Simulation summary

compound & symmetry & case & theory & remark & ionisation energy [eV] & expt. \\
\hline
Si3H & - & sheet & hybrid DFT (HSE06) & - & 5.21 & - \\
ordered W0.5Mo0.5O3 & Pmn21, no. 31 & sheet, 2L & DFT-LDA & - & 9.07 & - \\
ordered GaAs0.5Sb0.5 & P3m1, no. 156 & (11-20)-oriented surface, 8.4 Å thick film & vdW-DF2 & - & 5.01 & - \\
Ca2SrPBi & P4/mmm, no. 123 & (110)-oriented surface, 12.3 Å thick film & DFT (PBE) & - & 3.62 & - \\
WSSe & R3m, no. 160 & sheet, 2L & DFT-LDA & doubtful & 4.61 & - \\
SnGe5 & P3m1, no. 156 & (11-20)-oriented surface, slab thickness 8.4 Å, H-passivated & DFT (PBEsol) & - & 4.47 & - \\
rutile titania & - & (110)-oriented surface, 16.1 Å thick film & DFT-LDA & - & 7.63 & ionisation energy = 8.2 eV ((110) face) \\
CuTe2Cl & P21/c, no. 14 & sheet, 2L & PBE+D4 & - & 5.03 & - \\
HfSSe & R3m & sheet, 4 layers & PBE+D3(BJ) & doubtful & 6.31 & - \\
strontium chloride (SrCl2) & Pnnm, no. 58 & (100)-oriented surface, 16.5 Å thick film & BLYP & - & 7.28 & - \\
copper tungsten sulfide (Cu2WS4) & P-42m, no. 111 & sheet, 1-layer slab & vdW-DF-cx & - & 5.76 & - \\
ordered PbTe0.25Se0.75 & - & sheet & DFT (PBE) & - & 4.49 & - \\
BaHfS3 & P3m1 & (11-20) surface, 4.4 Å film & DFT (PBE) & - & 5.39 & - \\
4H-germanium & - & (0001)-oriented surface, slab thickness 20.0 Å, H-passivated & DFT (r2SCAN) & - & 4.45 & - \\
ordered InSbS1.5Te1.5 & Cm, no. 8 & sheet, 2L & PBE0@PBE & doubtful & 5.66 & - \\
lime (calcia) & - & (001)-oriented surface, 19.4 Å thick film & PBEsol+D3(BJ) & - & 4.14 & - \\